MgCl2 (P-3m1): theory against experiment

Volume
- lab: 22.68 Å³/atom (diffraction)
- calculated, PBE: 26.52 Å³/atom